Computed values

Q: What does RPBE give for interstitial O in Co (Fm-3m) (ferromagnetic, most stable site, O next to 6 Co)?
A: The Bader charge of O is -1.11 e, the Bader volume of O is 7.7 Å³, the magnetic moment of O is 0.17 μB and the change in total magnetic moment from the perfect crystal is -0.3 μB.

Q: What does PBEsol ΔSCF on r2SCAN+rVV10 geometries give for a C atom (bonded to O and 2 C, and to O of the surface) of intact adsorbed acetone on hydroxylated monoclinic HfO$_2$($\bar{1}$11) surface (2.3 terminal OH/nm², 2.3 bridging OH/nm²) (areal coverage of 0.76 per square nanometer) (remark: not checked against measurements; a bond of the surface opens)?
A: The core-level C 1s binding-energy shift (relative to C bonded to O and 2 C in gaseous acetone) is -0.55 eV.

Task: estimate the rev-vdW-DF2 result for the surface dissociation step CH$_2$NH$_2$* + * → CHNH$_2$* + H* on Al/Co-terminated CoAl(110).
Answer: C-H distance in the transition state (breaking bond) 1.63 Å, magnitude of the transition state's imaginary frequency (rigid slab) 706 cm-1, net Bader charge on the adsorbate in the transition state -0.67 e and zero-point correction to the forward barrier -0.11 eV

Task: estimate the transition-state theory on optB88-vdW//r2SCAN+rVV10 result for the reaction O-H* + MoO2Cl2 → O-MoO2Cl* + HCl at a full inhibitor layer of butyltrihydroxysilane (bound by Si(nBu)(OH)3 + OH* → SiC4H11O3* + H2O; 3.6 per nm²) on amorphous Al$_2$O$_3$ with 7.2 OH/nm² (cell footprint 1.11 nm², gas pressure set to 10 Pa) (remark: not checked against measurements; from a constrained structure, not a true saddle; one patch of a glass that a learned potential made; the slab has a lower form; with estimated vibrations).
Answer: log10 of the rate constant of the reaction from the adsorbed state in s⁻¹ (400 °C) 5.0

Task: estimate the PBE0-D3(BJ)//ωB97X-D3(BJ) result for the gas-phase reaction HfI4 + HOSiH2OSiH2OH → Hf(OSiH2OSiH2OH)I3 + HI (path: proton relay through the neighboring OH; second reactant: a molecular model of a pair of neighbouring silanols; surface modeled: silica) (remark: not checked against measurements; the direct proton transfer may be lower).
Answer: transition-state enthalpy at 298 K (relative to the separated reactants, singlet path, step 2 of 2) -63.9 kJ/mol

Task: estimate the r2SCAN+rVV10 result for the etch step (*Si)SiF3 + HF(g) → *SiH + SiF4(g) (HF breaking the last Si-Si back bond; once the site has reacted with 2 HF) on Si$_{0.5}$Ge$_{0.5}$(100)-(2×1):H (one H per dimer atom) (at the Si initially coordinated to three F (1.58, 1.59, 1.59 Å) and one Si (2.33 Å), cleavage of its 2.33 Å bond, 1.22 nm² surface cell) (remark: may include the relief of strain in an etched pit; one random arrangement of the alloy).
Answer: change in the cell's outward dipole (after the step, with any gaseous product gone, from the surface before the step) 0.20 e Å

Task: estimate the ωB97M-V//r2SCAN+rVV10 result for the reaction GaI* + F* + HI(g) → GaI2* + HF(g) at a top Ga atom (originally bonded to 3 F and 2 O) on fluorinated β-phase Ga$_2$O$_3$(010) with 11.6 F per square nanometre (lateral cell area of 1.37 nm²) (remark: not checked against measurements; a state may be metastable; the surface is metastable, as it has a lower form).
Answer: reaction energy of the ligand's uptake 0.40 eV

Task: estimate the RPBE//rev-vdW-DF2 result for SiH$_2$Cl$_2$ on Si-terminated TiSi(210) (b < c < a setting) (remark: the same calculation in rev-vdW-DF2 missed its lab check).
Answer: adsorption energy (negative if bound) -0.38 eV and formation energy (against HCl(g), SiH4(g) and H2(g)) -1.80 eV

Q: What does r2SCAN+rVV10 give for a restructured amorphous Si$_3$N$_4$ surface bearing NH$_2$ and NH following exchange of 0.9 NH$_2$ per nm² for fluorine (lateral cell area of 1.16 nm²) (remark: one patch of a glass that a learned potential made)?
A: The mean Bader charge (added F bonded to 1 Si) is -0.89 e and the mean F-Si bond length (added F bonded to 1 Si) is 1.608 Å.

Q: What does HSE06 on r2SCAN geometries give for an O atom (bonded to 1 In, 1 Ga and 1 Zn; 3.04 Å from the defect) at an O vacancy holding two H (charge 0; as two H on metals; the missing O was bonded to 2 In and 1 Zn; nearest metals In at 2.1 Å, In at 2.5 Å, Zn at 2.5 Å, Zn at 2.6 Å and Zn at 3.7 Å) in amorphous InGaZnO4 of low density (4.75 g/cm³) (remark: such values missed their lab check; a learned potential made the glass)?
A: The quadrupole coupling C_Q of ¹⁷O is 5.87 MHz.

Task: estimate the harmonic transition-state theory on RPBE//rev-vdW-DF2 result for CHNH$_2$_ads → CNH$_2$_ads + H_ads on aluminum-terminated Al$_3$Ta(110).
Answer: log10 of the forward rate constant in s⁻¹ (200 °C) 5.9, log10 of the forward rate constant in s⁻¹ (300 °C) 7.2, log10 of the forward rate constant in s⁻¹ (400 °C) 8.2 and log10 of the backward rate constant in s⁻¹ (300 °C, per site at unit coverages) 13.1

Task: estimate the r²SCAN result for decohesion between adjacent (110) planes in Si (Fd$\bar{3}$m, cubic) (split where the atomic layer spacing is 1.92 Å).
Answer: rigid separation energy (at a rigid opening of 1.05 Å) 2.147 J/m², rigid separation energy (at a rigid opening of 1.4 Å) 2.893 J/m², rigid separation energy (at a rigid opening of 1.9 Å) 3.520 J/m², rigid separation energy (at a rigid opening of 2.6 Å) 3.798 J/m², rigid separation energy (at a rigid opening of 3.6 Å) 3.878 J/m² and rigid separation energy (rigidly separated, far apart) 3.899 J/m²

Q: What does r²SCAN give for a B-for-Al substitution (B$_{Al}$) in zinc-blende AlSb (neutral charge state)?
A: The on-site force constant of B (in any direction) is 8.1 eV/Å².

Q: What does r²SCAN give for the Σ11 (441)/($\bar{2}$$\bar{2}$5) ATGB (tilt axis [1$\bar{1}$0]) in fcc-Cu (remark: a lower structure may exist; may depend on the cell's size)?
A: The radius of the largest interstitial hole, to the nearest nucleus is 1.91 Å.

Q: What does DD-r2SCAN give for Cu on Ga's site in zinc-blende GaP (F-43m) (in its lowest form at each charge) (remark: not checked against measurements)?
A: The transition level above valence band (0/-1) is 0.37 eV, the pressure coefficient of the transition level's height above the valence band (0/-1) is -1 meV/GPa and the pressure coefficient of the transition level's depth below the conduction band (0/-1) is -16 meV/GPa.
As measured, GaP (F-43m) has a defect level above the valence band of 0.68 eV (for Cu, acceptor).

Task: estimate the ωB97M-V/C-PCM//B3LYP-D4 result for the aqueous oxidation of the Si-C bond of Si(OH)3-CH3 (a cluster model of a low-k organosilicate) by peracetic acid (3 additional explicit water molecules, 1 M etchant, stepwise oxidation) (remark: this method missed its lab check; probably too high, as this functional overestimates saddles with a long O-O bond).
Answer: Gibbs energy of the second transition state relative to the separated reactants (C-O forms, Si-C breaks, O-O breaks and H transfer, 25 °C) 171.7 kJ/mol

Q: What does RPBE//rev-vdW-DF2 give for the Rh(CH$_2$CHCH$_2$)$_2$ + H → Rh(CH$_2$CHCH$_2$) + CH$_3$CHCH$_2$ reaction with all species adsorbed on Rh(211) (remark: the saddle is only one stage's, and another may be higher; DFT didn't follow the whole path; an earlier saddle may be higher)?
A: The activation barrier from the separately adsorbed reactants is 0.72 eV.

Task: estimate the HSE06 result for polar orthorhombic (Pca21) HfO2 with Gd on 6.25% of the cation sites, Si on 3.12% of the cation sites and compensating vacancies on 1.56% of the O sites (stress-free, one quasi-random Hf29Gd2SiO63 cell) (remark: not checked against measurements; 4f levels left out).
Answer: calculated band gap (counting any defect levels) 5.7 eV

Task: estimate the r2SCAN ΔSCF result for N on O's site next to W on Hf's site in HfZrO4 (Pc) (polar orthorhombic phase, Hf and Zr in alternate (001) planes, charge +1, on the O site with 2 Hf at 2.04 to 2.13 Å and 1 Zr at 2.17 Å, atom: N with 1 W at 1.76 Å, 1 Hf at 2.30 Å and 1 Zr at 2.34 Å, part of the defect) (remark: such values missed their lab check).
Answer: core-level N 1s binding-energy shift (relative to N on O's site at charge -1) 1.68 eV, initial-state part of the N 1s shift (relative to N on O's site at charge -1) 1.80 eV and final-state (screening) part of the N 1s shift (relative to N on O's site at charge -1) -0.12 eV

Q: What does HSE06 give for a Si vacancy (V$_{Si}$) in ZrSiO$_4$ (I4$_1$/amd, tetragonal) (charge -3, spin 1/2, about Cs symmetry, nucleus: Zr with 8 O at 2.06 to 2.27 Å, 2.06 Å from the atom with the most spin) (remark: this charge is never the stable one; the isotropic part is numerically unsure by about 3 MHz; the isotropic part lacks core polarization)?
A: The isotropic ⁹¹Zr hyperfine coupling a is 2.74 MHz.

Task: estimate the transition-state theory on rev-vdW-DF2//r2SCAN+rVV10 result for the reaction [C2H3O2]* + Hf(NMe2)4 → NMe2* + [C2H3O2]Hf(NMe2)3* (Hf(NMe2)4 = tetrakis(dimethylamido)hafnium) at a full inhibitor layer of acetic acid (bound by AcOH + OH* → C2H3O2* + H2O; 4.1 per nm²), less one molecule per cell, on a-MoO$_3$ with 4.1 OH/nm² (Mo native oxide model) (cell footprint 1.46 nm², gas pressure set to 10 Pa) (remark: not checked against measurements; from a constrained structure, not a true saddle; its electronic state is in doubt; one patch of a glass that a learned potential made; the reference layer relaxed to a lower form; with estimated vibrations).
Answer: log10 of the rate constant of the reaction from the adsorbed state in s⁻¹ (250 °C) 10.7

Task: estimate the RPBE + dilute-defect thermodynamics result for an Al vacancy (V$_{Al}$) in Al$_3$Zr (I4/mmm, tetragonal) (ZrAl3 prototype, Wyckoff site with 4 equivalent positions per conventional cell, site symmetry 4mm) (remark: the same calculation in r2SCAN missed its lab check on diffusion in compounds).
Answer: effective (Arrhenius) formation energy at 300 °C (stoichiometric crystal) 1.39 eV, effective (Arrhenius) formation energy at 300 °C (0.2 at.% excess Al) 1.85 eV and effective (Arrhenius) formation energy at 300 °C (0.2 at.% excess Zr) 1.03 eV

Task: estimate the LAK + defect scattering theory result for an Al-for-Ti substitution (Al$_{Ti}$) in TiSi$_2$ (Fddd, orthorhombic) (a < b < c) (remark: not checked against measurements).
Answer: residual resistivity in the dilute limit (averaged over directions) 24.1 μΩ cm per at.%

Q: What does r2SCAN+rVV10 give for Ta(NtBu)(NEt2)3 adsorbed on a free sheet of graphene (molecular adsorption, coverage 0.68 nm⁻²) (remark: not checked against measurements)?
A: The adsorption energy (negative if bound) is -0.97 eV.

Q: What does PBE0-D3(BJ) give for gaseous [Ti(NMe2)4]2?
A: The Ti-N distance (centre to ligand) is 1.900 Å, the intrinsic atomic orbital charge on the central Ti is 1.32 e, the Bader charge on the central Ti is 2.12 e and the distance between the two central atoms is 5.747 Å.

Task: estimate the r²SCAN result for NiSi (Pnma) (MnP type structure).
Answer: volume 12 Å³ per atom
In experiments on it, the volume is 12.09 Å³/atom (diffraction).

Task: estimate the r2SCAN+rVV10 result for substitutional Y on the Zr site with a paired O vacancy at the 180° domain boundary on the (010) plane in polar Pca2₁ ZrO$_2$ (for a complex in the +1 charge state at (0, 0, 0) and (0.25, -0.25, 0.25) of the nonpolar parent cell, one per 54 Å² of wall, 3-fold oxygen site, tetragonal distortion unreversed, polar layers in registry).
Answer: shortest bond of Y (at its best place at the wall) 2.15 Å, Bader charge of Y (at its best place at the wall) 2.24 e, shortest bond of Y (in its preferred domain) 2.12 Å and Bader charge of Y (in its preferred domain) 2.22 e

Q: What does binary-encounter-Bethe (BEB) theory on Hartree-Fock orbitals with an ωB97M-V threshold give for gaseous TaPhF4 (name: tetrafluoro(phenyl)tantalum) (remark: not checked against measurements; Hartree-Fock's electronic state may differ from DFT's)?
A: The total electron-impact ionization cross section at 70 eV is 17.7 Å², the total electron-impact ionization cross section at 100 eV is 18.1 Å², the total electron-impact ionization cross section at 200 eV is 15.5 Å², the total electron-impact ionization cross section at 500 eV is 9.70 Å² and the total electron-impact ionization cross section at 1000 eV is 6.05 Å².

Q: What does r2SCAN+rVV10 give for initially bare Al(111), after adsorbing 3.6 Br per nm² (0.83 nm² cell) (remark: from a provisional projection)?
A: The mean Br-Al ICOHP (added Br bonded to 2 Al) is -2.94 eV and the mean Br-Al bond order ICOBI (added Br bonded to 2 Al) is 0.43.

Q: What does rev-vdW-DF2 give for the band of the Si-O stretch of O bonded to Hf and Si (mixed with the antisymmetric Hf-O stretch of O bonded to Hf and Si; Si-O stretch of OH bonded to Si; the lower in wavenumber of 2 such; one mode per cell) at the reacting site after the step O-H* + O-HfCl3* → (O)2HfCl2* + HCl (earlier: HfCl4 binds at O-H and loses Cl as HCl) on amorphous SiO$_2$ with 4.1 OH/nm² (lateral cell size 1.5 nm²) (remark: not checked against measurements; one small patch, and a learned potential made the glass; the product may have lower forms)?
A: The infrared intensity (per cell, field normal to the surface) is 3.4 km/mol.

Task: estimate the RPBE//rev-vdW-DF2 result for CH-covered Mo(111) (simulation cell of 1.2 nm² in the surface plane).
Answer: mean formation energy per adsorbate (0.8 per nm², against CH4(g) and H2(g)) 1.02 eV, mean formation energy per adsorbate (3.3 per nm², against CH4(g) and H2(g)) 0.82 eV and mean formation energy per adsorbate (5.8 per nm², against CH4(g) and H2(g)) 0.80 eV

Q: What does HSE06+rVV10 on r2SCAN+rVV10 geometries give for lone antimony atom on a free-standing one-layer 1T-TiS$_2$ membrane with one missing S atom in the top face (remark: the same calculation in r2SCAN+rVV10 missed its lab check)?
A: The binding energy (at its deepest site, against the free atom, positive if bound) is 2.28 eV, the energy relative to the free atom (at the transition state for passing through) is 0.69 eV, the energy relative to an adatom on the pristine sheet (at its deepest site) is -1.00 eV and the energy relative to an adatom on the pristine sheet (at the transition state for passing through) is 1.97 eV.